Computed values

BEEF-vdW gives BiHgNaCs (R3m, #160) a volume per atom of 45.0 Å^3/atom. DFT (PBEsol) gives Li<sub>3</sub>N (P6/mmm, #191) (-2% (0001) biaxial strain) a volume per atom of 10.4 Å^3/atom. In the lab, unstrained Li3N (P6/mmm) shows a volume of 11.36 Å³/atom (diffraction). r2SCAN meta-GGA gives Co<sub>2</sub>WTi<sub>3</sub>Ge<sub>3</sub> (Amm2, #38) a volume per atom of 14.2 Å^3/atom. r2SCAN meta-GGA gives Fe2Pt3Mn2 (C2/m) (remark: not the ground state) a volume per atom of 14.4 Å^3/atom. DFT (PBEsol) predicts that Au<sub>5</sub>Pu (P6/mmm, #191) has a volume per atom of 20.1 Å^3/atom. SevenNet-0 (machine-learned potential) predicts that SnIr<sub>7</sub> (Fm-3m, #225) has a volume per atom of 15.2 Å^3/atom. PBEsol+D3 gives cubic CsPbBr3 (Pm-3m) a volume per atom of 39.5 Å^3/atom. Measurements on it find a volume of 40.45 Å³/atom (diffraction). AM05 gives Zr (Fm-3m) a volume per atom of 22.3 Å^3/atom. In the lab, Zr (Im-3m) shows a volume of 23.72 Å³/atom (diffraction). vdW-DF2 predicts that AuLa<sub>3</sub>N<sub>3</sub> (P4/mmm, #123) has a volume per atom of 19.9 Å^3/atom. DFT (PBEsol) gives Ni2In3 (P-3m1) (+0.75% uniaxial strain along [11-20]) a volume per atom of 17.4 Å^3/atom. In experiments on unstrained Ni2In3 (P-3m1), the volume is 17.65 Å³/atom (diffraction). DFT (PBEsol) gives Zn<sub>3</sub>SnMg<sub>3</sub>O<sub>7</sub> (R3m, #160) a volume per atom of 12.6 Å^3/atom. r2SCAN meta-GGA predicts that V<sub>5</sub>Nb (P-3m1, #164) (under uniaxial strain of -2% in the [0001] direction) has a volume per atom of 14.1 Å^3/atom. HSE06 hybrid DFT predicts that BiBa<sub>3</sub>As<sub>4</sub> (Immm, #71) (under uniaxial strain of +0.75% in the [001] direction) has a volume per atom of 33.8 Å^3/atom. DFT-LDA predicts that MnZrGe (P-62m, #189) (parallel (FM) spin order) (remark: doubtful: it relaxed to a cell whose proportions differ from the given one's by over 8%) has a volume per atom of 14.9 Å^3/atom. r2SCAN meta-GGA predicts that Nb<sub>4</sub>TaN<sub>5</sub> (R-3m, #166) (pressurized to 4.5 GPa) has a volume per atom of 10.6 Å^3/atom. PET-OMAD-S (machine-learned potential) gives TiAu6In (C2/m) a volume per atom of 17.2 Å^3/atom. vdW-DF3-opt2 predicts that TaSe<sub>2</sub> (R3m, #160) (pressurized to 6 GPa) has a volume per atom of 19.8 Å^3/atom. As measured, TaSe2 (P63/mmc) at ambient pressure has a volume of 21.58 Å³/atom (diffraction). HSE06+D3(BJ) gives SnTiS<sub>2</sub>Se<sub>2</sub> (Cm, #8) (under uniaxial strain of -1.6% in the [010] direction) a volume per atom of 21.4 Å^3/atom. r2SCAN+D4 predicts that C<sub>8</sub>H<sub>18</sub>As<sub>2</sub>O<sub>4</sub> (C2/m, #12) (pressurized to 4 GPa) has a volume per atom of 8.5 Å^3/atom. r2SCAN meta-GGA predicts that SnInO<sub>3</sub> (P-31m, #162) (-2.4% (0001) biaxial strain) has a volume per atom of 16.8 Å^3/atom. PET-OMAD-S (machine-learned potential) predicts that Sn3Pb2Si3 (P3m1) (at 1 GPa) has a volume per atom of 29.5 Å^3/atom. DFT (PBEsol) gives Ni3Sb2 (Ibam) (+1% biaxial strain in the (001) plane) a volume per atom of 15.6 Å^3/atom. DFT (PBEsol) predicts that Ru<sub>2</sub>TaZr (P4/mmm, #123) (under uniaxial strain of +1.2% in the [100] direction) has a volume per atom of 16.2 Å^3/atom. r2SCAN meta-GGA predicts that K2SnI6 (Fm-3m) has a volume per atom of 43.6 Å^3/atom.